- cubic ReSTe (F-43m): DFT (PBE) length of lattice vector a 10.18 Å, ρ<sub>calc</sub> 8.705 g/cm3, ⟨d<sub>NN</sub>⟩ 2.508 Å, shortest Te–neighbor distance in the first coordination shell 2.830 Å, distance from tellurium to the furthest atom in its first coordination sphere 2.830 Å; vs measured: a = 10.057 Å (diffraction)
- rock-salt PbTe (Fm-3m), -0.75% uniaxial strain along [111]: DFT (PBE) length of lattice vector a 6.564 Å, ρ<sub>calc</sub> 7.864 g/cm3, ⟨d<sub>NN</sub>⟩ 3.282 Å, shortest Pb–neighbor distance in the first coordination shell 3.282 Å, distance from lead to the furthest atom in its first coordination sphere 3.282 Å, average Poisson strain 0.254 %; vs measured: unstrained PbTe (Fm-3m): a = 6.454 Å (300 K); unstrained PbTe (altaite, Fm-3m): density 8.2 g/cm³
- orthorhombic Ni<sub>2</sub>PdIn<sub>3</sub> (Cmmm), +3% (001) biaxial strain: r2SCAN meta-GGA length of lattice vector a 5.575 Å, length of lattice vector b 9.495 Å, lattice constant c 4.293 Å, ρ<sub>calc</sub> 8.305 g/cm3, ⟨d<sub>NN</sub>⟩ 2.677 Å, shortest Pd–neighbor distance in the first coordination shell 2.753 Å
- tetragonal In<sub>5</sub>AlN<sub>6</sub> (P-4m2), +0.75% (001) biaxial strain: r2SCAN meta-GGA length of lattice vector a 3.479 Å, lattice constant c 14.59 Å, ρ<sub>calc</sub> 6.441 g/cm3, ⟨d<sub>NN</sub>⟩ 2.108 Å, shortest N–neighbor distance in the first coordination shell 1.955 Å, distance from nitrogen to the furthest atom in its first coordination sphere 2.166 Å
- triclinic NaBiV<sub>2</sub>O<sub>6</sub> (P1): PBE+U length of lattice vector a 5.413 Å, length of lattice vector b 5.475 Å, lattice constant c 5.505 Å
- monoclinic CrBr<sub>2</sub> (C2/m), 3 GPa: rVV10 (remark: not the ground state) length of lattice vector a 6.906 Å, length of lattice vector b 3.627 Å, lattice constant c 5.849 Å, ρ<sub>calc</sub> 4.814 g/cm3, ⟨d<sub>NN</sub>⟩ 2.541 Å; vs measured: CrBr2 (C2/m): a = 7.114, b = 3.649, c = 6.217 Å (on the paper's own axes); CrBr2 (monoclinic, C2/m) at ambient pressure: density 4.236 g/cm³ (298 K)
- WTaTe<sub>4</sub>, atomically thin sheet: DFT (PBE) length of lattice vector a 3.364 Å, length of lattice vector b 6.534 Å, ⟨d<sub>NN</sub>⟩ 2.785 Å, geometric thickness (center to center of the outermost atoms) 4.300 Å, shortest Ta–neighbor distance in the first coordination shell 2.771 Å, distance from tantalum to the furthest atom in its first coordination sphere 2.939 Å
- monoclinic CsCrP<sub>2</sub>Se<sub>7</sub> (C2), -0.5% uniaxial strain parallel to [100]: DFT (PBE) length of lattice vector a 9.182 Å, length of lattice vector b 10.31 Å, lattice constant c 7.458 Å, ρ<sub>calc</sub> 3.801 g/cm3, ⟨d<sub>NN</sub>⟩ 2.396 Å, shortest Cr–neighbor distance in the first coordination shell 2.538 Å
- Lu2InGaO6 (P-6m2): DFT (PBE) length of lattice vector a 3.551 Å, lattice constant c 11.98 Å, ρ<sub>calc</sub> 8.000 g/cm3, ⟨d<sub>NN</sub>⟩ 2.070 Å
- tetragonal KNi<sub>2</sub>PBr (I4mm), 2 GPa: DFT (PBE) length of lattice vector a 3.641 Å, lattice constant c 14.79 Å, ρ<sub>calc</sub> 4.530 g/cm3, ⟨d<sub>NN</sub>⟩ 2.524 Å
- monoclinic ordered Li<sub>2</sub>CdSn<sub>0.5</sub>Ge<sub>0.5</sub>S<sub>4</sub> (Pm), 2 GPa: r2SCAN meta-GGA length of lattice vector a 6.378 Å, length of lattice vector b 7.807 Å, lattice constant c 6.784 Å, ρ<sub>calc</sub> 3.443 g/cm3, ⟨d<sub>NN</sub>⟩ 2.337 Å, shortest Ge–neighbor distance in the first coordination shell 2.208 Å
- tetragonal Ru<sub>4</sub>Pt<sub>2</sub>NiAl<sub>7</sub> (P4mm), 4 GPa: r2SCAN meta-GGA length of lattice vector a 3.001 Å, lattice constant c 20.34 Å, ρ<sub>calc</sub> 9.444 g/cm3, ⟨d<sub>NN</sub>⟩ 2.538 Å, shortest Ru–neighbor distance in the first coordination shell 2.510 Å, distance from ruthenium to the furthest atom in its first coordination sphere 3.001 Å